We ran SOGGA on $\mathrm{Se_{P}}$ in chalcopyrite ZnGeP$_{2}$ in I-42d (1 in every 16 substituted) and found that its calculated widest band gap in the vicinity of the Fermi level is 0.640 eV and its calculated E$_{LUMO}$ − E$_{HOMO}$ is 0.000 eV. As measured, undoped ZnGeP2 (I-42d) has a band gap of 2.0 eV (single crystal, absorption edge and electroreflectance).

When $\mathrm{Fe_{Pt}}$ in NbPtSi in Pnma (1 in every 8 substituted) is calculated with PET-OMat-S (machine-learned potential), the substitution energy is 0.60 eV.

When $\mathrm{Ca_{Ti}}$ in karrooite (MgTi$_{2}$O$_{5}$) in Cmcm (1 in every 12 substituted) is calculated with DD-r²SCANH, the calculated E$_{LUMO}$ − E$_{HOMO}$ is 0.559 eV, the net spin magnetic moment per cell is 0.000 Bohr magnetons and the max. atomic spin moment m$_{s}$ is 0.554 Bohr magnetons.

We ran GGA-PBEsol on the Au$_{3}$AgZn$_{4}$ (11-20) surface in R-3m (slab thickness = 4.4 Å) and found that its work function Φ is 4.68 eV.

We ran v2-sregTM on Ni6ZnSn in P-6m2 and found that its density of states N(E) averaged over approximately E$_{F}$ ± 0.4 eV is 0.944 states/eV per atom, its spin polarization ratio near the Fermi energy is -30.47 % and its max. atomic spin moment m$_{s}$ is 0.242 Bohr magnetons.

We ran GGA-PBEsol on SrSiAs$_{2}$O$_{8}$ in C2/m and found that its shear modulus (VRH average) is 54.26 GPa, its polycrystalline Young's modulus (Hill) is 131.3 GPa, its Hill-averaged Poisson ratio is 0.210, its polycrystalline longitudinal sound velocity is 5.826 km/s and its polycrystalline transverse sound velocity is 3.531 km/s.

When the Sc$_{2}$HfPd$_{3}$Ge$_{3}$ (010) surface in Amm2 (slab thickness = 17.4 Å) is calculated with GGA-PBEsol, the density of states N(E) averaged over approximately E$_{F}$ ± 0.2 eV is 0.606 states/eV per atom.

When the (10-10) surface of TaIrAl in P-62m (12.8 Å film) is calculated with HSE, the density of states N(E) averaged over approximately E$_{F}$ ± 0.2 eV is 0.440 states/eV per atom.